## InAuZnO₄ [R3m, No. 160]
DFT (PBEsol) results
mean atomic volume: 12.9 Å^3/atom

## AlGa₂InO₆ [R3, No. 146], ε = +1% along [11̄00], all other strain components zero
DFT (r2SCAN) results
energy difference ΔE with respect to the unstrained lattice: 1.171 meV per atom
longitudinal stress in uniaxial tension (+) or compression (−): 3.908 GPa

## TaLi₃O₄ [I4/mmm, No. 139]
DFT (PBEsol) results
calculated VBM–CBM gap: 1.57 eV
measured: TaLi3O4 (alloy, Fm-3m): band gap = 4.65 eV

## RuTiBa₂O₆ [Amm2, No. 38]
DFT (PBE) results
mean atomic volume: 13.1 Å^3/atom

## BaSrTi2O6 [Amm2]
SevenNet-l3i5+D3(BJ) (machine-learned potential) results
mean atomic volume: 12.6 Å^3/atom

## Cr₉YSi₄ [I4/mcm, No. 140]
DFT (PBE) results
cell length a: 7.981 angstrom
unit-cell parameter c: 11.78 angstrom

## GeBi4Te7 [P-3m1], +3% biaxial strain in the (0001) plane
rev-vdW-DF2 results
remark: doubtful: the gap is so narrow that the bands may be inverted
effective mass of electrons: 0.11 m₀
measured: GeBi4Te7 (P-3m1): electron mass = 0.27 m_e (298 K, conductivity mass, strongly degenerate n-type, plasma-edge reflectivity)

## AlGa₂Sb₃ [P3m1, No. 156], P3m1-ordered, unlike-pair fraction 33%
DFT (PBE) results
remark: doubtful: the k-mesh, or the interpolation on it, may be too coarse
energy relative to the P3m1 ordering with 17% unlike pairs: 0.463 meV per atom